Simulation summary

At the r2SCAN+SOC level, the neutral Si self-interstitial in BaSc$_{4}$Si$_{3}$ (space group P4/mmm, No. 123) (supercell size: 32 atoms) shows an electronic density of states near the Fermi level (within about 0.4 eV) of 0.549 states/eV per atom. At the DFT-PBE level, the (11-20) face of C$_{2}$ScV (space group R-3m, No. 166) (t$_{film}$ = 9.2 Å) shows an E$_{vac}$ − E$_{F}$ of 3.5 eV. At the LAK level, the (10-10) face of B4 magnesium monoxide (t$_{film}$ = 14.3 Å) (remark: doubtful: it includes the strain energy of another functional's geometry) shows a surface formation energy of 1.5 J m-2. In experiments on MgO (Fm-3m), the surface energy is 1.2 J/m² (single crystal, solid-vapour). According to DFT-r2SCAN, a neutral vacancy on the N sublattice in TaN (tantalum(III) nitride) (space group P6$_{3}$/mmc, No. 194) (N-rich limit, 36-atom supercell) has an E$_{form}$ of 3.2 eV. At the DFT-PBEsol level, the (11-20) face of CoCu (space group P-6m2, No. 187) (t$_{film}$ = 4.9 Å) shows a surface formation energy of 2.3 J m-2. According to SevenNet-l3i5 (machine-learned potential), the (010) face of N$_{2}$Na$_{3}$O$_{6}$P (space group Imm2, No. 44) (t$_{film}$ = 5.2 Å) has a surface formation energy of 0.3 J m-2. At the PET-OMat-S+D3(BJ) (machine-learned potential) level, monoclinic hafnium(IV) oxide shows an average volume per atom of 11 Å3/atom. Measurements on it find a volume of 11.53 Å³/atom (diffraction). According to RPBE, Pt on the Ag site in AgC$_{2}$KMo$_{2}$ (space group P-6m2, No. 187) (substitution level 1/4) (remark: doubtful: it includes the strain energy of another functional's geometry) has an energy of substitution of -0.8 eV. At the MACE-MPA-0 (machine-learned potential) level, NbC (columbium carbide) (space group P6$_{3}$/mmc, No. 194) shows an average volume per atom of 11 Å3/atom. Measurements on NbC (Fm-3m) find a volume of 11.16 Å³/atom (diffraction). According to PBE+D3(BJ), a sheet of BiSbTe3 (space group R3m) (2 layers) (remark: doubtful) has an electron affinity (EA) of 4.4 eV. According to rev-vdW-DF2, Sb on the Te site in PtSe$_{3}$TeZr (space group P3m1, No. 156) (substitution level 1/4) has an electronic density of states near the Fermi level (within about 0.4 eV) of 0.363 states/eV per atom. At the r2SCAN+D3(BJ) level, an ultrathin sheet of IInTe (space group P2$_{1}$/c, No. 14) (2-layer-thick film) shows an energy of cleavage of 0.2 J m-2.